{"formula": "NaAgCdSe2", "sg": "P3m1, trigonal", "xc": "HSE06", "computed least direct gap [eV]": 0.74}
{"formula": "rhombohedral yttrium oxyfluoride", "sg": "R-3m, rhombohedral", "measured": "band gap 7.2 eV (powder)", "xc": "HSE06", "computed least direct gap [eV]": 6.64}
{"formula": "Ba3ScSe4F", "sg": "I4/mcm, tetragonal", "xc": "r2SCAN", "computed least direct gap [eV]": 2.59}
{"formula": "LiFeAlH6", "sg": "F-43m, cubic", "xc": "HSE06", "computed least direct gap [eV]": 4.17}
{"formula": "NaMn2PO", "sg": "P4mm, tetragonal", "xc": "HSE06", "computed least direct gap [eV]": 0.82}
{"formula": "LiCuCl2", "sg": "P63/mmc, hexagonal", "xc": "HSE06", "computed least direct gap [eV]": 4.83}
{"formula": "KLuTi2O6", "sg": "R3, rhombohedral", "xc": "r²SCAN+U", "computed least direct gap [eV]": 3.96}
{"formula": "Cs4Au3I13", "sg": "Im-3, cubic", "xc": "HSE06", "computed least direct gap [eV]": 0.58}
{"formula": "CaUO4", "sg": "R-3m", "xc": "r²SCAN+rVV10", "computed least direct gap [eV]": 2.77}
{"formula": "NiFeO2(OH)", "sg": "R3m", "xc": "HSE06", "computed least direct gap [eV]": 2.74}
{"formula": "rutile nickel(II) fluoride", "measured": "band gap 9.0 eV", "xc": "r²SCAN+U", "computed least direct gap [eV]": 4.77}
{"formula": "Sr2LuF7", "sg": "I4mm, tetragonal", "xc": "HSE06", "computed least direct gap [eV]": 8.25}